Q: What does MACE-MPA-0 (machine-learned potential) give for Eu2O2S in P-3m1?
A: The mean atomic volume is 18.2 Å3/atom.

Task: estimate the PBEsol result for ordered Cu2SnTe2.5S0.5 in Cm, #8.
Answer: density of states within about 0.4 eV of the Fermi energy 0.560 states/eV per atom

Task: estimate the HSE06 result for SrRh2S6 in P-31m.
Answer: calculated bandgap energy 0.00 eV

Task: estimate the r²SCAN result for B6Mn2Sc in Immm, #71 (ferromagnetic (010) planes stacked antiferromagnetically).
Answer: crystal density 4.644 g/cm3 and mean nearest-neighbour distance 1.893 Å

Q: What does HSE06 give for CdPb4S6Sn in P2/m, #10?
A: The E_f is -0.53 eV/atom.

Q: What does r²SCAN give for CrF6Sb in R-3, #148?
A: The crystal density is 4.214 g/cm3, the mean nearest-neighbour distance is 1.952 Å, the a-axis lattice constant is 5.222 Å, the lattice constant c is 14.41 Å and the mean distance d_avg of the 6 nearest atoms from the Cr site is 1.918 Å.

Q: What does MS-B86bl give for Ni3Pt5 in Cmmm, #65 (ferromagnetic (100) planes stacked antiferromagnetically)?
A: The total magnetic moment per atom is 0.00 μB per atom.

Q: What does r²SCAN+D3(BJ)-ATM give for H11Na2O8P in Pmn2_1, #31 (-1.5% strain applied along the [100] axis)?
A: The mean atomic volume is 9.2 Å3/atom.
Experiment gives unstrained H11Na2O8P (Pmn21) a volume of 9.40 Å³/atom (diffraction).

Q: What does r²SCAN+rVV10 give for MoNbS8W2 in P3m1, #156 (-2.4% strain applied along the [1-100] axis)?
A: The density of states within about 0.4 eV of the Fermi energy is 0.194 states/eV per atom, the strain-induced change in total energy is 7.134 meV atom⁻¹ and the uniaxial stress (tension positive) is -5.238 GPa.

Q: What does PBEsol give for La4IrO7 in C2/m?
A: The mean atomic volume is 15.1 Å3/atom.

Task: estimate the PBEsol result for CsScSe2 in R-3m, #166.
Answer: crystal density 4.969 g/cm3, mean nearest-neighbour distance 2.915 Å, a-axis lattice constant 3.990 Å, lattice constant c 24.42 Å and mean distance d_avg of the 6 nearest atoms from the Sc site 2.726 Å

Q: What does PET-OMAD-S (machine-learned potential) give for O3W in P4/nmm, #129?
A: The total energy with respect to the P21/c structure is 4.21 meV atom⁻¹.

Q: What does HSE06 give for blue gold (AuIn2) (-1.5% strain applied along the [111] axis)?
A: The calculated bandgap energy is 0.00 eV.
In the lab, unstrained AuIn2 (Fm-3m) shows a band gap of 0 eV (a metal, no gap).

Q: What does HSE06+D3 give for ClGeH3 in Cmc2_1, #36 (at p = 4 GPa)?
A: The minimum optical phonon frequency ω_min at the Γ point (imaginary modes negative) is 66.49 1/cm.

Q: What does mBEEF give for GdOPPt in P4/nmm, #129?
A: The total magnetic moment per atom is 1.74 μB per atom.

Task: estimate the AM05 result for C4TaTi2V3 in P-3m1, #164.
Answer: density of states within about 0.2 eV of the Fermi energy 0.574 states/eV per atom, electron spin polarization in an energy window around EF 9.55 % and largest local spin magnetic moment μ_spin 0.652 μB

Task: estimate the PBEsol result for YSc2As3 in I4/mmm.
Answer: crystal density 5.254 g/cm3, mean nearest-neighbour distance 2.715 Å, a-axis lattice constant 3.924 Å, lattice constant c 16.56 Å and mean distance d_avg of the 6 nearest atoms from the As site 2.771 Å

Q: What does mBEEF give for Al5Ga3P4As4 in P1 (-1.5% uniaxial strain along [100])?
A: The density of states within about 0.4 eV of the Fermi energy is 0.263 states/eV per atom.

Task: estimate the PBEsol result for ZnGa3 in P4/mmm (+1.5% uniaxial strain along [110], other dimensions held).
Answer: density of states within about 0.2 eV of the Fermi energy 0.402 states/eV per atom, ⟨vF⟩ 11.81 10⁵ m/s and uniaxial stress (tension positive) 1.698 GPa

Q: What does AM05+U+SOC give for HgSeSn2Te2 in I4/mmm, #139 (at the lattice parameters of Pb2HgSeTe2)?
A: The density of states within about 0.2 eV of the Fermi energy is 0.253 states/eV per atom.

Q: What does HSE06 give for BaGeNa2SSe3 in Cm, #8 (biaxially strained by +1% in the (001) plane)?
A: The conduction-band effective mass is 0.46 mₑ.

Q: What does M06-2X give for ordered Sr0.5Ca0.5O in P-3m1, #164 (P-3m1 ordering, 25% unlike pairs)?
A: The calculated bandgap energy is 7.21 eV.

Task: estimate the PBEsol+DMFT result for FeCo9Zn2 in P4/mmm.
Answer: maximum long-time d-shell magnetic moment in the paramagnetic phase 1.544 μB, max. d-shell μ_inst 2.263 μB and quasiparticle mass renormalization 2.651

Q: What does r²SCAN+D3(BJ) give for Ti4S5Te3 in Pm?
A: The mean atomic volume is 22.3 Å3/atom.